First-principles data

crystal & space group & case & method & remark & result & measured \\
\hline
AuAg3In4 & P3m1 & - & PET-OMat-S (machine-learned potential) & without LO-TO splitting & top zone-centre optical mode 148 cm-1 & - \\
HfW$_{2}$TiSi$_{4}$ & Pmm2, #25 & - & SevenNet-l3i5 (machine-learned potential) & - & V/N 16 Å^3/atom & - \\
WMo3N4 & P-6m2 & - & PBEsol & doubtful: it includes the strain energy of another functional's geometry & ΔH$_{f}$ -0.6 eV per atom & - \\
BAlN$_{2}$ & P$\bar{4}$m2, #115 & - & rSCAN & - & E − E(Cm) 7.86 meV/atom & - \\
cubic perovskite TlCsCl$_{3}$ & Fm$\bar{3}$m, #225 & +3% uniaxial strain along [111] & LDA & - & V/N 32 Å^3/atom & - \\
Ag2CdTl & Pmm2 & -1% uniaxial strain along [100] & PET-MAD-S 1.6 (machine-learned potential) & - & E(ε) − E(0) 0.261 meV/atom; applied uniaxial stress (σ > 0 for tension) -0.416 GPa & - \\
AlGa$_{3}$O$_{6}$ & R3, #146 & - & GW (G₀W₀@PBE) & - & calculated lowest direct bandgap 5.055 eV & Al0.5Ga1.5O3 (alloy, monoclinic beta, C2/m): band gap 5.15 eV (film, XPS energy loss onset) \\
tetragonal BaCaO₆Ti₂ & P4mm & - & RPBE & doubtful & directional harmonic mean hole mass ⟨1/m$_{h}$*⟩⁻¹ 1.600 mₑ & - \\